compound	symmetry	case	functional	remark	result	measured
rucklidgeite (PbBi2Te4)	-	-	r2SCAN+rVV10	-	average volume per atom 34.6 Å³/atom	-
NiAs-type TiSb	-	(10-12) facet	GGA-PBEsol	-	surface energy 1.32 J/m^2	-
CaLa3AlS7	P63	-	HSE	-	computed direct gap Eg^dir 3.66 eV; computed electronic band gap Eg with SOC included 3.38 eV; mass density 4.09 g/cm^3; energy relative to competing phases 60 meV/atom	-
BaSn3S4	Pm	-	r2SCAN+rVV10	-	average volume per atom 26.4 Å³/atom	-
GaCl2	Pnna	no spin	r2SCAN+rVV10	-	mass density 2.96 g/cm^3; cohesive energy (E_coh) 3.11 eV per atom	GaCl2 (Pnna): density = 2.74 g/cm³
Mg4TeSe3	P-43m	-	HSE	-	computed direct gap Eg^dir 3.02 eV	-
HfZr3O8	P1	-	evGW0 from r2SCAN	-	minimum vertical QP gap in eigenvalue-only self-consistent GW with fixed W (evGW0) 6.35 eV	-
CuCrAs2S6	C2/c	-	r2SCAN+rVV10	-	mass density 3.78 g/cm^3; energy relative to competing phases 159 meV/atom; cohesive energy (E_coh) 3.53 eV per atom	-
CuZr15O32	P1	(001) facet	r²SCAN	perhaps lowered by a distortion	surface energy 1.42 J/m^2	-
ZrNiGe	Pnma	(210) facet	the study of adsorption in HSE06 (starting from r2SCAN's structures)	-	ΔE_ads(OH) at the HSE06 level -1.147 eV	-
Ga3AlP4	P-43m	Ge on Al's site	the study of a defect in HSE06 (with r2SCAN's lattice and size correction)	-	HSE06 donor charge transition level below the conduction band minimum 0.07 eV; distance of the deepest charge transition level from the closer band edge, calculated with HSE06 0.07 eV	-
Zn2SiO4-III	-	-	evGW0	-	computed bandgap energy 6.25 eV	Zn2SiO4 (willemite, R-3): band gap = 5.4 eV
Rb3GeTe3	C2/c	-	r2SCAN+rVV10	-	ΔHf -0.97 eV per atom	-
Pd13Al2	C2/m	-	GGA-PBEsol	-	ΔHf -0.36 eV per atom	-
Cu2MgSiTe4	I-42m	-	r²SCAN	-	mass density 5.15 g/cm^3; energy relative to competing phases 24 meV/atom; cohesive energy (E_coh) 3.25 eV per atom	-
Gd3GaO6	Cmc2_1	-	r²SCAN	-	average volume per atom 13.9 Å³/atom	volume = 13.90 Å³/atom (293 K, diffraction)